DFT results

Compound & Symmetry & Case & Theory & Remark & Result & lab value \\
\hline
ordered In0.375Ga0.625P0.25As0.75 & P1, No. 1 & neutral arsenic on the phosphorus site (As_P) (site 1 of 2), 32-atom cell, from the pure elements & r2SCAN+SOC & doubtful: it includes the strain energy of another functional's geometry & defect formation energy 0.07 eV & - \\
AlClS & C2/m, No. 12 & phosphorus replacing sulfur (P_S), 1 in 12 & r2SCAN+D3(BJ) & - & total spin magnetic moment of the cell 1.002 Bohr magnetons; maximum site-projected spin moment 0.348 Bohr magnetons & - \\
AlSe2Y4 & Cmcm, No. 63 & (1 1 0)-oriented surface, 7.6 Å film & r2SCAN+SOC & doubtful: it includes the strain energy of another functional's geometry & surface energy σ 1.08 J/m2 & - \\
zinc-blende CdS & F-43m & Se substituting for S, 1 in 16 & PET-OMAD-S+D3(BJ) (machine-learned potential) & - & ΔE_sub 0.39 eV & - \\
baddeleyite-type titanium dioxide & - & manganese replacing titanium (Mn_Ti), 1 in 8 & SOGGA & - & calculated max. energy gap near E_F 1.677 eV; calculated energy gap between occupied and unoccupied states 1.677 eV & undoped TiO2 (anatase, I41/amd): band gap 3.3 eV (powder, UV-vis diffuse reflectance) \\
B2Fe2La3N3 & I4/mmm, No. 139 & (1 0 0)-oriented surface, 5.5 Å film & r2SCAN & - & surface energy σ 1.65 J/m2 & - \\
ordered Ga0.2Al0.8P0.2As0.8 & Imm2, No. 44 & (1 0 0)-oriented surface, 6.0 Å film & LDA & - & electron affinity χ 5.10 eV & - \\
Ge2Pt2Zn & - & (11-20) film, about 9 Å thick (on the ordered crystal's own axes), with Ni for the outermost Pt & HSE06 & - & near-Fermi-level density of states (DOS, window half-width ≈ 0.2 eV) 0.259 states/eV per atom & - \\
Cs2I6Ta & Fm-3m, No. 225 & (1 1 1)-oriented surface, 13.1 Å film & optPBE-vdW & doubtful: it includes the strain energy of another functional's geometry & surface energy σ 0.16 J/m2 & - \\
Au2SnSb & R-3m & (11-20) surface, 8.1 Å film & HSE06 & - & calculated energy band gap 0.00 eV & - \\
Hf3Si & - & (100) film, about 11 Å thick, with Ti for the outermost Hf & PBEsol & - & mean distance to the closest neighbouring atom 2.679 angstrom; thickness excluding van der Waals radii 9.893 angstrom; substituent–host NN distance in the slab 2.591 angstrom & - \\
MgSc4Se8Y & R3m, No. 160 & neutral magnesium on the selenium site (Mg_Se) (next to 1 Mg and 3 Sc), 28-atom cell & LDA & - & near-Fermi-level density of states (DOS, window half-width ≈ 0.4 eV) 0.631 states/eV per atom & - \\